First-principles data

Crystal; Symmetry; Case; Method; Remark; Result; experiment
orthorhombic Nb2TaGe6(001) surface; C222, #21; 20.2 Å film; hybrid DFT (HSE06); -; N(E) within ~0.2 eV of E_F 0.427 states/eV per atom; -
MnO2; -; (001)-oriented slab, about 10 Å thick; DFT (r2SCAN); not the ground state; net spin moment 1.00 μ_B/atom; -
cubic Li2O(110) surface; Fm-3m, #225; 11.3 Å film; SCAN; -; E_vac − E_CBM 1.19 eV; -
β-HgS; F-43m, #216; lead-on-mercury substitution, 12.5% Pb; DFT-LDA; -; computed occupied-unoccupied gap 0.000 eV; -
Hf4CN3; P4/mmm; (110) surface, 6.8 Å film; DFT (r2SCAN); doubtful; work function 2.34 eV; -
monoclinic Ti2PbSrO6; C2/m, #12; neutral oxygen vacancy (site 1 of 6), 40-atom cell; DFT (r2SCAN); -; "computed largest gap near E_F 2.156 eV; computed occupied-unoccupied gap 0.688 eV"; Pb0.5Sr0.5TiO3 (alloy): optical gap = 3.55 eV (film)
La2RhZn3; Pmm2; -; r²SCAN+rVV10; -; N(E) within ~0.4 eV of E_F 0.698 states/eV per atom; -
hexagonal BiK2Rb(11-20) surface; P-6m2, #187; 15.4 Å film; GAM; doubtful; work function 2.77 eV; -
cubic SnIrMnTi; F-43m, #216; -; DFT (PBEsol); -; bulk modulus K 221 GPa; -
La2Pd2PAsO2; P4mm; neutral As-on-P antisite, 32-atom cell; DFT (PBEsol); -; N(E) within ~0.4 eV of E_F 0.410 states/eV per atom; -
Cu2GaAlTe4; I-4; In substituting for Ga, 1 in 4; hybrid DFT (HSE06); -; "computed largest gap near E_F 1.512 eV; computed occupied-unoccupied gap 1.512 eV"; Cu2GaAlTe4 (alloy, I-42d): band gap = 1.65 eV (film, optical absorption)
triclinic BiScS2; P1, #1; neutral interstitial hydrogen, 32-atom cell, from the pure elements; DFT-LDA; doubtful: it includes the strain energy of another functional's geometry; ΔE_f -0.22 eV; -
tetragonal SnTl2MgTe4; I-42m, #121; -; optB88-vdW; -; "computed largest gap near E_F 0.660 eV; computed occupied-unoccupied gap 0.660 eV"; -
rhombohedral Al2Ga3P4Sb(11-20) surface; R3m, #160; 3.9 Å film; DFT (PBEsol); -; IP 5.53 eV; -
tetragonal Mn4NbP2(100) surface; P42/mnm, #136; 6.7 Å film; DFT (PBEsol); doubtful; "N(E) within ~0.2 eV of E_F 0.723 states/eV per atom; spin polarisation near the Fermi level 5.37 %; largest atomic spin magnetic moment 3.233 Bohr magnetons"; -
trigonal RuLiRbF6(11-20) surface; P312, #149; 7.9 Å film; DFT (PBEsol); -; γ_surf 0.73 J/m^2; -
rhombohedral Al7Cu2Hf3; R-3m, #166; -; DFT (PBEsol); -; "N(E) within ~0.4 eV of E_F 0.359 states/eV per atom; Voigt–Reuss–Hill shear modulus 86.84 GPa; polycrystalline Young's modulus (Hill) 212.0 GPa; C11 236.1 GPa; C12 60.75 GPa; C13 74.93 GPa"; -
orthorhombic NiPt2Ti3Si3; Imm2, #44; neutral titanium-on-platinum antisite, 36-atom cell, from the pure elements; vdW-DF-C09; doubtful: it includes the strain energy of another functional's geometry; ΔE_f 4.92 eV; -
Mo2SSe2Te; Cm; -; TASK; -; "computed largest gap near E_F 0.930 eV; computed occupied-unoccupied gap 0.930 eV"; -
8H-SiC; P63mc; Mn substituting for Si (site 2 of 4), 3.12% Mn; AM05; -; "M_tot per cell 3 Bohr magnetons; largest atomic spin magnetic moment 2.351 Bohr magnetons"; -
Rb2TiBrI5; I4mm; -; hybrid DFT (HSE06); -; "computed largest gap near E_F 1.854 eV; computed occupied-unoccupied gap 1.854 eV"; -
CaNiAgGe; P4/nmm; -; SevenNet-l3i5 (machine-learned potential); -; ΔH_f -0.40 eV atom⁻¹; -
NaTl2CrCl6; P-3m1; (11-20) surface, 13.8 Å film; vdW-DF; doubtful: it includes the strain energy of another functional's geometry; γ_surf 0.23 J/m^2; -
A15 PtTa3; -; copper-on-platinum substitution, 1 in 8; r²SCAN+SOC; -; N(E) within ~0.4 eV of E_F 0.866 states/eV per atom; -